Calculations on the (11-20) In2AsSb surface (space group P3m1, #156) (4.4 Å slab) with DFT-r2SCAN yield a calculated band gap of 1.80 eV. Measurements on InAs0.50Sb0.50 (alloy, zinc blende, F-43m) find a band gap of 0.11 eV (film, 5 K, magneto-infrared transmission).
With PBE+D3(BJ), we obtain for a two-dimensional crystal of Bi4O4Cl3Br (space group Amm2, #38) (1-layer slab) a mean distance to the nearest neighbour of 2.580 Å, a height between the outermost atoms of 5.579 Å, a lattice constant a of 3.876 Å and a lattice constant b of 7.747 Å.
Calculations on GeSiO4 (space group P21/c) with r2SCAN+D3(BJ)-ATM yield a formation energy of -2.38 eV/atom.
With DFT (LDA), we obtain for the (001) surface of galena (PbS) (space group Fm-3m) (11.9 Å film) (remark: doubtful: it includes the strain energy of another functional's geometry) a surface energy of 0.30 J/m2.